Calculations on GaYI2Cl2 (space group P-1) (+2% biaxial strain in the (001) plane, other dimensions held) with r²SCAN yield a hole effective mass (harmonic mean over directions) of 0.796 m₀.
With OFR2, we obtain for Mg4NaPAs2 (space group P4/mmm) a mean atomic volume of 23 A^3/atom.
With HSE06+D3(BJ), we obtain for α-oxygen (O) an effective mass of electrons of 2.00 m₀.
With GGA-PBEsol, we obtain for Pt6Y2B (space group Fm-3m) a mean density of states in a window of roughly ±0.2 eV centred on EF of 0.638 states/eV per atom.
With MACE-MPA-0 (machine-learned potential), we obtain for ZrPt3O (space group Pm-3m) (on the lattice of Ti3ZrO) a bulk modulus B of 225 GPa.
With LDA, we obtain for Sn3FeMn2 (space group Cmmm) a Ku of 0.274 MJ/m³, an orbital magnetic moment of the most magnetic element of 0.049 μ_B, a Poisson's ratio (Voigt–Reuss–Hill average) of 0.265, an aggregate compressional wave velocity VP of 5.343 km s⁻¹, an isotropic aggregate VS of 3.020 km s⁻¹ and an elastic Debye temperature θD of 388.9 K.
With GGA-PBEsol, we obtain for CoRh5 (space group P4/mmm) (-2% uniaxial strain along [001]) an average strain perpendicular to the loading direction of 0.682 %.
With r²SCAN, we obtain for VNi5 (space group Cmmm) (+1.5% uniaxial strain along [001]) a mean density of states in a window of roughly ±0.2 eV centred on EF of 1.039 states/eV per atom, a strain energy of 1.288 meV per atom and an axial stress under uniaxial loading (tensile positive) of 2.692 GPa.
In the lab, CdAg3KC6N6 (P312) shows a highest zone-centre phonon of 2167 cm⁻¹ (295 K, Raman spectroscopy). Calculations on CdAg3KC6N6 (space group P312) with GGA-PBEsol (remark: without LO-TO splitting) yield a highest phonon wavenumber at q = 0 (without LO–TO splitting) of 2205 cm^-1.
With HSE06@PBE, we obtain for B2O3-I (+1.5% uniaxial strain along [0001]) a calculated direct band gap of 8.761 eV.
With r²SCAN, we obtain for BaMoBiO6 (space group P312) a mass density of 5.959 g/cm^3, an avg. NN distance rNN of 2.055 Å, a cell length a of 5.591 Å, a length of lattice vector c of 5.541 Å and a mean bond length between the Bi site and its 6 nearest neighbours of 2.193 Å.
Calculations on HoPo (space group I4/mmm) (+3% biaxial strain in the (001) plane) with GGA-PBEsol (remark: doubtful: the cells may be in different spin or electronic states, so their differences needn't come from the stated change) yield a mean density of states in a window of roughly ±0.4 eV centred on EF of 2.676 states/eV per atom, a largest on-site spin moment of 3.315 μ_B and a strain energy of 30.24 meV per atom.
With r²SCAN+D3(BJ), we obtain for C24H20ClNO2Se2 (space group P-1) a formation enthalpy of -0.1 eV/atom.
As measured, unstrained SnO (P4/nmm) has a band gap of 0.7 eV. Calculations on alpha-SnO (space group P4/nmm) (+3.6% shear strain between [001] and [110]) with r²SCAN (remark: doubtful: the gap is so narrow that the bands may be crossed or inverted) yield a calculated band-gap energy of 0.1 eV.
With LDA, we obtain for C4H12Si (space group Pnma) (at 6 GPa) a hole effective mass (harmonic mean over directions) of 1.321 m₀.
Calculations on Fr2ZrH6 (space group P-3m1) with HSE yield a mean atomic volume of 22 A^3/atom.